r2SCAN gives a (010) slab of Cs2RuO4 (space group Pnma, no. 62) a surface energy of 0.24 J m-2.
r2SCAN gives a (110) slab of A15 V3Pd (space group Pm-3n, no. 223) an electron work function of 4.16 eV.
r2SCAN predicts that CaPdCu (space group Imma, no. 74) has a formation energy per atom of -0.49 eV atom⁻¹.
r2SCAN predicts that a (010) slab of B33 TiNi (space group Cmcm, no. 63) (remark: on (010), N next to Ti, H to Ni and Ti) has a r2SCAN E_act for NH3_ads dissociation of 0.79 eV, a NH3 dissociated-state energy with the fragments next to each other (r2SCAN meta-GGA) of -2.36 eV and a r²SCAN transition state energy for dissociative chemisorption of NH3 of -0.401 eV.
r2SCAN gives a (110) slab of α-TiAu a surface energy of 1.61 J m-2.
r2SCAN gives Ba2CuO2Cl (space group R-3m, no. 166) an atomic volume of 25.0 Å^3/atom. In the lab, it shows a volume of 24.99 Å³/atom (diffraction).
r²SCAN+rVV10 predicts that Cs2Zn3S4 (space group Ibam, no. 72) has a computed energy band gap of 3.48 eV.
r²SCAN+rVV10 gives CaAg2Bi2 (space group P4/nmm, no. 129) an atomic volume of 27.0 Å^3/atom.
r2SCAN predicts that Lu3Co2Si3 (space group Cmcm, no. 63) has a formation energy per atom of -0.76 eV atom⁻¹.
r2SCAN predicts that a (201) slab of eta6-Cu5Sn4 (space group C2, no. 5) has a surface energy of 0.84 J m-2.
r2SCAN gives Nb2MnCo3 (space group P6_3/mmc, no. 194) a largest atom-resolved magnetic moment of 2.79 μ_B, a saturation magnetization of 0.00 T, a magnitude of the spin polarization at the Fermi level of 0.00 % and an energy change from FM to the most stable non-FM ordering of -31 meV per magnetic atom.
r2SCAN predicts that CdIn2F4 (space group I4/mmm) has an ion-clamped dielectric constant (r²SCAN) of 4.02.
HSE06 gives CdAs2 (space group I4122) an atomic volume of 25.5 Å^3/atom.
r2SCAN predicts that BiScO4 (space group P2/c, no. 13) has a D_calc of 6.97 g/cm³, a decomposition energy ΔEd (compound minus competing phases) of 23 meV/atom and a cohesion energy of 5.08 eV atom⁻¹.
r2SCAN gives Rb3TcN3 (space group P21/c) an atomic volume of 21.8 Å^3/atom.
r2SCAN gives Sr3TeO6 (space group R-3, no. 148) a compression modulus of 98 GPa.